NbTaCr (Imma)
functional: PBEsol
remark: without LO-TO splitting
top optical phonon: 350 cm⁻¹

CdTiO3 (R3c)
functional: GW (G₀W₀@HSE06)
calculated smallest direct gap: 4.333 eV
experimental value: CdTiO3 (Pnma): band gap 2.8 eV (powder, diffuse reflectance)